DFT results

crystal & space group & case & method & remark & result & measured \\
\hline
TaMo$_3$Se$_6$Te$_2$ & P-6m2, hexagonal & - & OFR2 & doubtful: it includes the strain energy of another functional's geometry & formation energy -0.59 eV/atom & - \\
YFeB & P4/nmm & at 4 GPa & r2SCAN+SOC & - & magnetic moment per atom 0.41 μB/atom & - \\
ordered Ag$_2$Sn$_{0.5}$Si$_{0.5}$STe$_2$ & Cm, monoclinic & +1.2% uniaxial strain along [010] & HSE06 & - & cell parameter a 7.427 Å; cell length b 13.54 Å; cell length c 6.877 Å; D$_{calc}$ 5.540 g/cm3; average nearest-neighbor distance 2.497 Å; shortest center-to-vertex distance in the Si coordination polyhedron 2.185 Å & - \\
CaSiSeO$_6$ & P312, trigonal & - & HSE06 & doubtful & hole effective mass (harmonic mean over directions) 5.214 mₑ & - \\
NpTe$_2$ & P4/nmm, tetragonal & - & LDA & - & density of states N(E) averaged over approximately E$_F$ ± 0.2 eV 2.971 states/eV per atom; spin polarization ratio near the Fermi energy 93.77 %; largest single-site spin moment (m$_{max}$) 3.757 Bohr magnetons & - \\
Nb$_3$V$_5$Ag & Imm2, orthorhombic & - & r2SCAN & - & D$_{calc}$ 7.673 g/cm3; average nearest-neighbor distance 2.618 Å; cell parameter a 3.184 Å; cell length b 9.140 Å; cell length c 9.539 Å; avg. NN distance at the Ag site (14 neighbors) 2.957 Å & - \\
Pt6IrFe & I4/mmm & - & r2SCAN & - & magnetic moment per atom 0.62 μB/atom & - \\
baddeleyite-type TaNO & - & at 20 GPa & HSE06 & - & cell volume per atom 10.0 Å³ per atom & TaNO (P21/c) at ambient pressure: volume 10.66 Å³/atom (diffraction) \\
SrNi$_2$Ge$_2$ & I4/mmm, tetragonal & - & r2SCAN & - & cell volume per atom 17.8 Å³ per atom & - \\
C$_7$H$_6$FN$_3$O$_4$S$_2$ & P1, triclinic & +2.4% biaxial strain in the (001) plane & revTPSS & - & calculated energy band gap 3.69 eV & - \\
MAX-phase Mo$_2$GaC & - & -0.75% uniaxial strain along [11-20] & TM & doubtful: the cell isn't fully relaxed & density of states N(E) averaged over approximately E$_F$ ± 0.2 eV 0.561 states/eV per atom; E(ε) − E(0) 0.500 meV atom⁻¹; axial stress under uniaxial loading (tensile positive) -1.386 GPa & - \\
Cu$_7$Sn$_3$ & C2/m, monoclinic & - & r2SCAN & - & density of states N(E) averaged over approximately E$_F$ ± 0.2 eV 0.296 states/eV per atom & - \\
TaCr$_2$Co$_5$ & Cmmm, orthorhombic & - & r2SCAN & - & density of states N(E) averaged over approximately E$_F$ ± 0.2 eV 1.083 states/eV per atom; G$_{Hill}$ 125.3 GPa; aggregate Young's modulus Y (VRH) 325.0 GPa; Poisson's ratio (Hill) 0.297; longitudinal sound velocity v$_l$ (polycrystalline) 6.376 km s⁻¹; transverse acoustic velocity v$_T$ in polycrystalline form 3.426 km s⁻¹ & - \\
Rh$_2$Co$_8$Ni & C2/m, monoclinic & - & r2SCAN & - & calculated energy band gap 0.00 eV & - \\
BaCaMnO$_4$ & I4mm, tetragonal & +1.5% uniaxial strain along [001] & r2SCAN+rVV10 & - & magnetic moment per atom 0.00 μB/atom & - \\
AsSb$_2$Te$_4$ & R-3m, rhombohedral & - & rVV10 & without LO-TO splitting & highest optical phonon frequency at Γ 142 cm⁻¹ & - \\
Cs$_2$TlBiCl$_6$ & Fm-3m, cubic & - & HSE06 & - & formation energy -1.51 eV/atom & - \\
C7H8Se & P21 & - & PBEsol+D3(BJ) & doubtful & average electron effective mass 1.81 mₑ & - \\
ZnInPS & R3m, rhombohedral & - & PBEsol & - & average electron effective mass 0.11 mₑ & - \\
Rh4AuCd3 & P4/mmm & on the lattice of Rh4AuIn3 & r2SCAN & - & density of states N(E) averaged over approximately E$_F$ ± 0.2 eV 1.226 states/eV per atom & - \\
Ti$_2$CrIr$_2$CuGa$_2$ & P-4m2, tetragonal & +1.5% uniaxial strain along [100] & MS-PBEl & - & magnetic moment per atom 0.20 μB/atom & - \\
Ca$_2$Ir$_2$Al$_7$Cd & P2/m, monoclinic & - & PET-MAD-S 1.6 (machine-learned potential) & - & G$_{Hill}$ 49.61 GPa; aggregate Young's modulus Y (VRH) 122.7 GPa; Poisson's ratio (Hill) 0.236; longitudinal sound velocity v$_l$ (polycrystalline) 5.139 km s⁻¹; transverse acoustic velocity v$_T$ in polycrystalline form 3.019 km s⁻¹; Debye temperature (elastic) 370.4 K & - \\
NiMn2S4 & C2/m & - & PBEsol & not the ground state & magnetic moment per atom 0.28 μB/atom & - \\
IrCo$_5$Ag$_2$ & Amm2, orthorhombic & +0.5% uniaxial strain along [001] & PBEsol & - & longest center-to-vertex distance in the Co coordination polyhedron 2.708 Å; average Poisson strain -0.196 % & - \\
KAu2P & I-42d & +1.5% biaxial strain in the (001) plane, other dimensions held & B3LYP & - & calculated smallest direct gap 1.876 eV & - \\
GaAl$_4$B$_3$N$_8$ & P3m1, trigonal & - & r2SCAN+D3(BJ) & - & cell parameter a 2.940 Å; cell length c 28.00 Å; D$_{calc}$ 2.552 g/cm3; average nearest-neighbor distance 1.699 Å & - \\
Ti$_5$MoRh$_4$ & P4/mmm, tetragonal & - & SCAN & doubtful: it includes the strain energy of another functional's geometry & formation energy -0.77 eV/atom & - \\
Zn$_2$SbTi$_3$O$_8$ & R-3m, rhombohedral & +2% biaxial strain in the (10-10) plane & r2SCAN & - & cell length c 16.57 Å; D$_{calc}$ 5.291 g/cm3; average nearest-neighbor distance 2.051 Å; shortest center-to-vertex distance in the Sb coordination polyhedron 2.263 Å; longest center-to-vertex distance in the Sb coordination polyhedron 2.276 Å; ε$_{zz}$ (z normal to the (10-10) plane) -1.772 % & - \\
Ru$_3$PtNiAl$_5$ & P4mm, tetragonal & - & r2SCAN & - & cell parameter a 3.004 Å; cell length c 14.60 Å; D$_{calc}$ 8.724 g/cm3; average nearest-neighbor distance 2.553 Å; shortest center-to-vertex distance in the Pt coordination polyhedron 2.663 Å; longest center-to-vertex distance in the Pt coordination polyhedron 3.004 Å & - \\
PdNiAu$_6$ & I4/mmm, tetragonal & - & PBEsol & - & formation energy 0.01 eV/atom & - \\
MoP2 & Cmc21 & +1.6% biaxial strain in the (001) plane & PBEsol & - & calculated energy band gap 0.00 eV & unstrained MoP2 (orthorhombic Cmc21): band gap 0 eV (metallic, no gap) \\
Ag$_2$ZnSiS$_4$ & Pc, monoclinic & +1.5% uniaxial strain along [001] & PBEsol+D3 & - & average electron effective mass 0.20 mₑ & - \\